CuIrGeS4 (space group No. 74) by DFT (r2SCAN) => a-axis lattice constant 6.985 Å, lattice constant b 7.116 Å, lattice constant c 9.800 Å
LiSO3F (space group No. 12) by rVV10 => atomic volume 12.7 Å³/atom [observed: volume 13.50 Å³/atom (diffraction)]